Simulation summary

compound & symmetry & case & theory & remark & result & experiment \\
\hline
NiTiB₆N₆F₆ & No. 147 & - & r2SCAN+rVV10 & - & density 3.04 g/cm³; energy above competing phases 40 meV/atom; cohesive energy 6.16 eV/atom & - \\
zinc-blende ZnS & - & - & r2SCAN meta-GGA & - & volume 20 Å³/atom & volume = 19.84 Å³/atom (diffraction) \\
Ba₄ZnScRuMoO₁₂ & No. 59 & - & r2SCAN+U+rVV10 & - & bulk modulus 155 GPa & - \\
PdB₃ & No. 2 & - & r2SCAN meta-GGA & - & energy above competing phases 52 meV/atom; states at Fermi level 0.11 per eV per atom & - \\
HfGe₂N₄ & No. 62 & - & r2SCAN meta-GGA & - & energy of formation -0.7 eV/atom & - \\
GaNbO₂ & No. 4 & - & r2SCAN meta-GGA & - & energy of formation -2.0 eV/atom & - \\
Nb₂MoO₆ & No. 14 & - & r2SCAN meta-GGA & - & density 6.09 g/cm³; energy above competing phases 37 meV/atom; cohesive energy 6.51 eV/atom; states at Fermi level 0.18 per eV per atom & - \\
α-cupric arsenate & No. 14 & - & r2SCAN+DMFT at 600 K & - & magnetic ions' share of the states at the poorer edge of the gap by DMFT, taken as 0 if there is no gap or a wide band sets it 47 % & - \\
K3LiMg2Mn2Zn7P8Te & Cm & - & r2SCAN meta-GGA & - & bulk modulus 48 GPa & - \\
Hg3Bi2P4 & P31m & - & r2SCAN+rVV10 & - & net moment 0.0 μB/atom & - \\
TaNb4Mn4P4 & I4/m & (121) surface & r2SCAN meta-GGA & - & work function 4.1 eV & - \\
Y₂Sc₃Ni₃ & No. 99 & - & r2SCAN meta-GGA & - & volume 20 Å³/atom & - \\
CrFe3Ru4 & P4/mmm & - & r2SCAN meta-GGA & - & density 9.89 g/cm³; energy above competing phases 83 meV/atom; cohesive energy 5.25 eV/atom; states at Fermi level 0.82 per eV per atom & - \\
Fe4Mo2O9 & P-1 & - & r2SCANh & the magnetic order is undecided & net moment 0.1 μB/atom & - \\
Rb₃Cu₂O₅(041) surface & No. 63 & - & r2SCAN meta-GGA & - & surface energy 0.2 J/m2 & - \\
SrFeAsO & No. 129 & - & r2SCAN meta-GGA & - & density 4.83 g/cm³; energy above competing phases 288 meV/atom; cohesive energy 4.30 eV/atom; states at Fermi level 0.52 per eV per atom & - \\
MgBe₈C₃N₂ & No. 164 & - & r2SCAN meta-GGA & - & energy of formation -0.6 eV/atom & - \\
K₂Na₃B₃ & No. 47 & - & r2SCAN meta-GGA & - & net moment 0.0 μB/atom & - \\
W26S53 & P1 & - & r2SCAN+D4 & - & density 7.14 g/cm³ & - \\
Pb₃Os₂O₈ & No. 3 & - & r2SCAN meta-GGA & - & volume 15 Å³/atom & - \\
cubic spinel cadmium dichromium tetraoxide & - & - & r2SCAN+U & - & net moment 0.9 μB/atom & - \\
PaPt₃B₂ & No. 65 & - & r2SCAN meta-GGA & - & density 16.16 g/cm³; energy above competing phases 352 meV/atom; cohesive energy 6.36 eV/atom; states at Fermi level 0.81 per eV per atom & - \\
TaCO₄ & No. 12 & - & r2SCAN+rVV10 & - & net moment 0.0 μB/atom & - \\
TiCu3Au2 & Cmcm & - & r2SCAN meta-GGA & - & energy of formation -0.1 eV/atom & - \\
ScCr₂Co & No. 166 & no spin & r2SCAN meta-GGA & - & volume 14 Å³/atom & - \\
Ga₂SiN₃ & No. 157 & - & r2SCAN meta-GGA & - & net moment 0.0 μB/atom & - \\
Ba₂NiAs₂ & No. 55 & - & r2SCAN meta-GGA & - & net moment 0.0 μB/atom & - \\
K₄Cr₄Te₇Se & No. 160 & - & r2SCAN+rVV10 & the magnetic order is undecided & net moment 0.8 μB/atom & - \\
Ni₂HfO₅ & No. 14 & - & r2SCAN+U & - & density 7.36 g/cm³; energy above competing phases 181 meV/atom; states at Fermi level 0.12 per eV per atom & - \\
La₈Ir₅Cu & No. 82 & - & r2SCAN meta-GGA & - & shear modulus 17 GPa; Young's modulus 47 GPa & - \\
Ti₂CoNi₃ZnGa & No. 160 & - & r2SCAN meta-GGA & - & density 7.82 g/cm³; energy above competing phases 10 meV/atom; cohesive energy 4.51 eV/atom; states at Fermi level 0.66 per eV per atom & - \\
MnReF6 & R-3 & - & r2SCAN+U & - & energy of formation -2.6 eV/atom & - \\